double perovskite Ba2CdWO6
functional: PBEsol
mean atomic volume: 14.5 Å^3/atom

Rh4NiAuZn6 intermetallic in I4/mmm, No. 139
functional: MACE-MPA-0 (machine-learned potential)
mean atomic volume: 13.9 Å^3/atom

CH3Cl3Sn in Pnma, No. 62, 2 GPa
functional: HSE06+D3
mean atomic volume: 17.4 Å^3/atom
experiment: CH3Cl3Sn (Pnma) at ambient pressure: volume 20.38 Å³/atom (293 K, diffraction)

calcium tantalum oxide (CaTaO3) in I4/mcm, No. 140
functional: SevenNet-0 (machine-learned potential)
mean atomic volume: 12.7 Å^3/atom

TaAu2 in Immm
functional: BEEF-vdW
mean atomic volume: 17.8 Å^3/atom

strontium gold antimonide (Sr4Au3Sb) in I4/mmm, No. 139, (001)-plane biaxial strain: +1%
functional: r2SCAN
mean atomic volume: 29.5 Å^3/atom

CdYCu4 in F-43m
functional: LDA
mean atomic volume: 14.3 Å^3/atom

uranium arsenide in P63/mmc, No. 194, NiAs-type starting geometry
functional: PBEsol
mean atomic volume: 23.4 Å^3/atom
experiment: UAs (Fm-3m): volume 23.96 Å³/atom (diffraction)